Computed values

[r2SCAN+SOC] Mo3N2 (R-3c) (remark: doubtful: it includes the strain energy of another functional's geometry): energy of formation = -0.34 eV/atom
[HSEsol] Cr3Ti3HfN7 (I4mm) (remark: not the ground state): largest spin moment on one atom = 2.597 μB
[DFT-HSE06] L12 SnNi3, Ru(Sn) defect, 1 out of 8 (remark: doubtful): substitution energy = -1.03 eV
[DFT-r2SCAN] ordered Ba0.75Ca0.25 (C2/m), La(Ca) defect, 1 out of 8: substitution energy = 0.71 eV
[HISS] (111) ReTl2Cl6 surface (Fm-3m), 5.6 Å thick layer (remark: not the ground state): ionization energy = 7.44 eV
[DFT (LDA)] (001) InPtSr surface (P2_13), 7.0 Å thick layer (remark: doubtful): work function = 4.02 eV
[DFT (LDA)] (001) ordered InAs0.6Sb0.4 surface (C2/m), 13.1 Å thick layer: calculated band gap = 0.00 eV; vs expt.: InAs0.6Sb0.4 (random alloy without CuPt ordering, F-43m): band gap 0.12 eV (film, 13 K, photoluminescence)
[WC] Ga3InAu4Sr2 (P-4m2): density of states within about 0.4 eV of the Fermi level = 0.438 states/eV per atom